Calculated properties

When La6IrO12 in R-3 is calculated with HSE06 (remark: doubtful: the run may have ended in a false, metastable or unconverged electronic or spin state), the energy at which optical absorption first reaches 10 per micrometre is 1.614 eV, the power reflection coefficient at 589 nm is 19.76 %, the n at 589 nm is 1.961, the imaginary refractive index (589 nm) is 1.004, the n at 193 nm is 2.443 and the imaginary refractive index (193 nm) is 0.921.

When Ti4Se5S3 in Pm is calculated with optB86b-vdW, the calculated E_gap is 0.00 eV.

When SnO in Pmn2_1 (-0.5% biaxial strain in the (100) plane) is calculated with HSE06+D3(BJ), the conduction-band effective mass is 0.30 m₀.

We ran r²SCAN on Ce2Cu2Cd in Immm and found that its electronic DOS in a window of about ±0.2 eV centered on the Fermi energy is 1.442 states/eV per atom, its spin polarization near the Fermi level is 53.40 % and its largest single-site spin moment (m_max) is 0.861 μ_B.

When BaSb3 in P2_1/c (at 4 GPa) is calculated with PBEsol, the calculated E_gap is 0.00 eV.

We ran DD-r2SCANH on C10H5ClO3 in P-1 and found that its calculated direct gap Eg,dir is 5.659 eV.

We ran HSE06 on MoRuIrO6 in P-3m1 (P-3m1 order with 33% unlike pairs) (remark: not the ground state) and found that its largest single-site spin moment (m_max) is 1.794 μ_B.

We ran OFR2 on AlGa in R-3m (-1% biaxial strain in the (0001) plane) (remark: doubtful: the k-mesh, or the interpolation on it, may be too coarse) and found that its strain energy per atom is 2.252 meV per atom and its average in-plane normal stress (+ tensile, − compressive) is -1.593 GPa.

When InGa3N4 in Pmm2 is calculated with PBEsol, the cell volume per atom is 12.3 Å^3/atom.

When LaY3Zn3Ga in R3m (R3m order with 50% unlike pairs) is calculated with r2SCAN+rVV10+SOC, the electronic DOS in a window of about ±0.4 eV centered on the Fermi energy is 0.761 states/eV per atom.

When VSn2S6 in R-3 is calculated with PET-OMAD-S (machine-learned potential) (remark: doubtful: it includes the strain energy of another functional's geometry), the E_f is -0.53 eV atom⁻¹.

We ran r²SCAN on AlB2 in P6/mmm (+2% uniaxial strain along [11-20]) (remark: doubtful: the k-mesh, or the interpolation on it, may be too coarse) and found that its c lattice constant is 3.269 angstrom, its minimum first-shell coordination distance d_min of Al is 2.374 angstrom and its mean transverse normal strain is -0.128 %. When unstrained AlB2 (C32, P6/mmm) is measured, a = 3.01, c = 3.25 Å.

We ran LDA on PdSi2 in C2/m (remark: doubtful: it includes the strain energy of another functional's geometry) and found that its E_f is -0.26 eV atom⁻¹.

When NaZn2AlSe4 in Aem2 is calculated with PET-OMAD-S (machine-learned potential), the cell volume per atom is 24.4 Å^3/atom.

When CaYPd4Si2P2 in P4mm is calculated with PET-OMat-S (machine-learned potential), the cell volume per atom is 17.1 Å^3/atom.

We ran HSE06 on SrMgO4 in C2 (+0.5% biaxial strain in the (100) plane) and found that its unit cell dimension a is 6.473 angstrom, its b lattice parameter is 3.837 angstrom, its c lattice constant is 6.678 angstrom, its calculated density is 3.940 g/cm³, its average nearest-neighbor distance is 1.749 angstrom and its minimum first-shell coordination distance d_min of O is 1.476 angstrom.

We ran PBEsol on Fe2MnNi in Fm-3m (on the lattice of Fe2MnPt) and found that its electronic DOS in a window of about ±0.2 eV centered on the Fermi energy is 1.385 states/eV per atom, its average vF is 1.550 10⁵ m/s, its spin polarization near the Fermi level is -17.91 % and its largest single-site spin moment (m_max) is 2.741 μ_B.

When VMnIrRh in Pmmm (+3% biaxial strain in the (001) plane) is calculated with r²SCAN (remark: doubtful), the cell volume per atom is 13.9 Å^3/atom.

When InBAs2 in P3m1 (on the lattice of InBP2) is calculated with HSE06, the calculated E_gap is 0.00 eV.

When Pd6Au5In in P2/m is calculated with HSE06, the electronic DOS in a window of about ±0.4 eV centered on the Fermi energy is 0.222 states/eV per atom.

We ran PET-OMat-S (machine-learned potential) on B2 CoGa and found that its cell volume per atom is 12.0 Å^3/atom. Experiment gives it a volume of 11.98 Å³/atom (diffraction).

When Ni7Zn3 in C2/m is calculated with r²SCAN, the magnetic moment per atom is 0.24 μ_B/atom.

When GeSi2 in P-3m1 (-1.2% biaxial strain in the (0001) plane) is calculated with HSE06, the relative change in the (0001) interplanar spacing is 0.388 %.

We ran r2SCAN+D3(BJ) on Sn3S4Te2 in P3m1 and found that its unit cell dimension a is 3.795 angstrom, its c lattice constant is 18.76 angstrom, its calculated density is 5.248 g/cm³, its average nearest-neighbor distance is 2.674 angstrom, its minimum first-shell coordination distance d_min of Te is 2.881 angstrom and its maximum first-shell bond length around tellurium is 2.888 angstrom.

When MnPSe4 in C2/m is calculated with HSE06, the largest single-site spin moment (m_max) is 3.521 μ_B.

When A15 Ti3Sb (-0.8% biaxial strain in the (001) plane) is calculated with PBEsol, the cell volume per atom is 16.9 Å^3/atom. Experimentally, unstrained Ti3Sb (Pm-3n) has a volume of 17.76 Å³/atom (diffraction).

We ran r²SCAN on IrN2 in P2_1/c (+0.5% uniaxial strain along [010]) and found that its direction-averaged hole mass mh (harmonic mean) is 0.383 m₀, its strain energy per atom is 0.529 meV per atom and its tension-positive uniaxial stress is 4.022 GPa.

When Sn3S5Te in P31m is calculated with HSE03, the calculated direct gap Eg,dir is 1.680 eV.

We ran r²SCAN on CuCoAl in P-62m and found that its magnetic moment per atom is 0.32 μ_B/atom.

When PbCdS2 in P4/mmm is calculated with BEEF-vdW, the cell volume per atom is 24.7 Å^3/atom.

We ran r²SCAN on MgCd2Hg2Te5 in I-4m2 and found that its cell volume per atom is 35.1 Å^3/atom.

We ran r²SCAN on Ti3Ag3Pd2 in R-3m and found that its magnetic moment per atom is 0.34 μ_B/atom.